Computed values

Formula & Symmetry & Case & measured & Functional & Volume per atom [Å³/atom] \\
\hline
InAlPAs & Pmm2 & - & - & revPBE+D3(BJ) & 23.7 \\
DyMn12B6 & R-3m & - & - & DFT-PBE & 10.3 \\
NbReS₂Te₂ & P6̄m2 & - & - & PBE+D3(BJ) & 21.1 \\
fcc Ru & - & - & Ru (P63/mmc): volume 13.55 Å³/atom (diffraction) & DFT-r2SCAN & 13.6 \\
Ga₂AlP₃ & I4̄m2 & - & - & PET-OMat-S+D3(BJ) (machine-learned potential) & 20.2 \\
V2TaNbO8 & Pm & no spin & - & DFT (LDA) & 10.5 \\
Pd₂GeSi & Pmc2₁ & under uniaxial strain of +1% in the [001] direction & - & DFT-PBEsol & 15.2 \\
Sc₂PbS₄ & Pnma & - & volume 21.40 Å³/atom (diffraction) & DFT-PBE & 21.9 \\
rutile MgF2 & P42/mnm & -1.2% biaxial strain in the (001) plane & unstrained MgF2 (P42/mnm): volume 10.87 Å³/atom (diffraction) & PET-OMAD-S+D3(BJ) (machine-learned potential) & 10.6 \\
Hf₃GeO₈ & P4̄m2 & 12 GPa & - & DFT-PBE & 10.4 \\
Pb₆MgSe₇ & R3̄m & - & - & GFN1-xTB (tight binding) & 25.2 \\
HfSiO₄ & Fmmm & under uniaxial strain of -1.6% in the [010] direction & unstrained HfSiO4 (I41/amd): volume 10.73 Å³/atom (diffraction) & DFT-PBEsol & 23.4 \\